r2SCAN meta-GGA predicts that W2Ru3Al in P4/mmm, no. 123 has a cell volume per atom of 14 Å^3/atom.

HISS predicts that Pt3Ni2Au in P4/mmm (at 2.5 GPa) (remark: doubtful) has a cell volume per atom of 14 Å^3/atom.

PBEsol+DMFT predicts that ScSbNi2O6 in R3, no. 146 (ε_biax = -1% in the (11-20) plane) (remark: not the ground state) has a largest local d moment surviving at long times in the paramagnet of 1.884 μ_B and a maximum instantaneous local moment of a d shell of 1.919 μ_B.

AM05 predicts that stannite Cu2CdGeSe4 (-0.8% axial strain in the [100] direction) has a strain energy of 0.150 meV/atom and a σ (uniaxial, tension positive) of -0.264 GPa.

rev-vdW-DF2 gives RbTlCuAuI4 in C2, no. 5 (-1% axial strain in the [100] direction) a cell volume per atom of 39 Å^3/atom.

r2SCAN+D3(BJ) predicts that SnPt2S4Se2 in P3m1, no. 156 (-3% axial strain in the [1-100] direction) has a mean strain normal to the load axis of 1.282 %.

DFT (PBEsol) gives LaPdGaN in P4/nmm, no. 129 a cell volume per atom of 17 Å^3/atom.

r2SCAN0 predicts that Sr5Se4Te in Immm, no. 71 (+1.2% axial strain in the [001] direction) has a calculated minimum direct energy gap of 3.851 eV.

DD-RSH-CAM gives NaO2Cl in C2/c, no. 15 (+1% axial strain in the [001] direction) a calculated minimum direct energy gap of 7.300 eV.

MACE-MPA-0 (machine-learned potential) predicts that BaGaAlSe4 in P4/nbm, no. 125 (ε_biax = -0.75% in the (001) plane) has a minimum optical phonon frequency ω_min at the Γ point (imaginary modes negative) of 35.92 1/cm.

Experiment gives Ge (P43212) a volume of 20.45 Å³/atom (diffraction). DFT-LDA predicts that Ge in P43212, no. 96 has a cell volume per atom of 20 Å^3/atom.

HSE06 hybrid DFT gives CsCuSe in Cmcm a calculated minimum direct energy gap of 2.780 eV, a hole effective mass (harmonic mean over directions) of 0.681 m_0, an isotropic shear modulus μ (Hill approximation) of 5.96 GPa, a VRH Young's modulus of 15.66 GPa, a ν_VRH of 0.312 and a longitudinal sound velocity v_l (polycrystalline) of 2.329 km s⁻¹.

DFT-LDA predicts that Mg2IrCu3 in R-3m, no. 166 has a formation energy of -0.2 eV/atom.

SCAN+rVV10 predicts that Na2CdGeS4 in I-4 (remark: doubtful) has a hole effective mass (harmonic mean over directions) of 0.721 m_0.

r2SCAN meta-GGA predicts that Nb4Rh4SbP3 in P-43m, no. 215 has a minimum optical phonon frequency ω_min at the Γ point (imaginary modes negative) of 41.58 1/cm.

DFT (PBEsol) gives SnSi7 in Amm2, no. 38 (+2.25% strain along [001], no Poisson relaxation) a strain energy of 4.574 meV/atom and a σ (uniaxial, tension positive) of 2.995 GPa.

HSEsol predicts that LaNiO2 in P4/mmm (remark: doubtful) has a minimum optical phonon frequency ω_min at the Γ point (imaginary modes negative) of -135.5 1/cm.

DFT-LDA predicts that Ag2CdSiSe2Te2 in C2, no. 5 has a cell volume per atom of 27 Å^3/atom.

HSE06 hybrid DFT gives ScTe in P63/mmc, no. 194 (at 1.5 GPa) a calculated E_gap of 0.0 eV.

DFT (PBEsol) predicts that FeRu3Ga12 in Amm2, no. 38 (ε_biax = +3.6% in the (001) plane) has a calculated minimum direct energy gap of 0.311 eV.

r2SCAN+D3(BJ)-ATM predicts that CsRbLi2S2 in P4mm, no. 99 (remark: doubtful) has an electron effective mass of 0.67 m_0.

WC predicts that CsRbLi3Br5 in Cm has a calculated E_gap of 4.4 eV.

Stillinger-Weber (force field) gives Cd2Zn4SeS5 in P1, no. 1 (+1% axial strain in the [001] direction) a strain energy of 0.594 meV/atom and a σ (uniaxial, tension positive) of 0.874 GPa.

DFT-LDA gives PCl3 in P63, no. 173 (at 0.5 GPa) (remark: without LO-TO splitting) a highest Γ-point phonon frequency of 492 1/cm.